Calculated properties

Within HSEsol+SOC, chalcopyrite ZnGeP2 (No. 122) ((110) biaxial strain, ε = +1%) (remark: without LO-TO splitting) is found to have an ω_max(Γ) of 403 cm^-1. Measurements on unstrained ZnGeP2 (I-42d) find a highest zone-centre phonon of 399 cm⁻¹ (optical phonon spectroscopy). Ag2Y3Sc (No. 123) was studied in DFT (r2SCAN) (remark: doubtful), where its c-axis Drude plasma frequency equals 1.895 eV. Within Stillinger-Weber (force field), Zn3Hg2S5 (No. 160) (+2% axial strain along [11-20] at fixed cross-section) is found to have an energy difference ΔE with respect to the unstrained lattice of 3.510 meV atom⁻¹ and a longitudinal stress in uniaxial tension (+) or compression (−) of 2.585 GPa. Within GAM, RuTa2 (No. 123) (remark: without LO-TO splitting) is found to have an ω_max(Γ) of 201 cm^-1. RhAuO2 (No. 194) was studied in DFT (r2SCAN), where its hole conductivity effective mass (directional harmonic mean) equals 4.181 m0. Within DFT (PBEsol), La2MgSiO6 (No. 148) is found to have an average volume per atom of 10.9 A^3/atom. Within WC, Sn3CdZnO8 (No. 8) (remark: doubtful: the cell and its end members may not have kept one structure) is found to have a ΔE_mix vs. C2/m Cd2Sn3O8 and C2/m Zn2Sn3O8 of 7.109 meV atom⁻¹. Ge3N4 (No. 220) was studied in GW (G0W0@r²SCAN), where its theoretical direct gap Eg,dir equals 3.688 eV. CsLiSe (P-6m2) was studied in DFT (PBEsol), where its theoretical band gap equals 2.11 eV. Zn2Mg3Au (No. 38) was studied in DFT (r2SCAN), where its average volume per atom equals 17.2 A^3/atom. Within BEEF-vdW, BiSr2Cl (No. 166) (remark: without LO-TO splitting) is found to have an ω_max(Γ) of 126 cm^-1. wurtzite BN (-3% uniaxial strain parallel to [11-20]) was studied in rSCAN, where its theoretical band gap equals 5.46 eV. In experiments on unstrained BN (h-BN, P63/mmc), the band gap is 6.1 eV. Within DFT (PBEsol), wurtzite CdO ((10-10) biaxial strain, ε = +4.5%) is found to have an average volume per atom of 16.6 A^3/atom. In the lab, unstrained CdO (Fm-3m) shows a volume of 12.94 Å³/atom (diffraction). Within r²SCANh, Zn6MgTe7 (No. 160) is found to have a theoretical direct gap Eg,dir of 2.381 eV. Cu3N (No. 221) was studied in DFT (PBEsol) (remark: without LO-TO splitting), where its ω_max(Γ) equals 678 cm^-1. When Cu3N (cubic anti-ReO3, Pm-3m) is measured, the highest zone-centre phonon is 629.1 cm⁻¹ (film, FTIR reflectivity and transmissivity). Within DFT (PBEsol), AlSc2Y2N5 (No. 160) is found to have a second-order elastic constant C44 of 129.0 GPa, a νH of 0.238, a polycrystalline P-wave velocity of 8.404 km s⁻¹, a transverse acoustic velocity vT in polycrystalline form of 4.931 km s⁻¹ and a Debye temperature (elastic) of 714.2 K.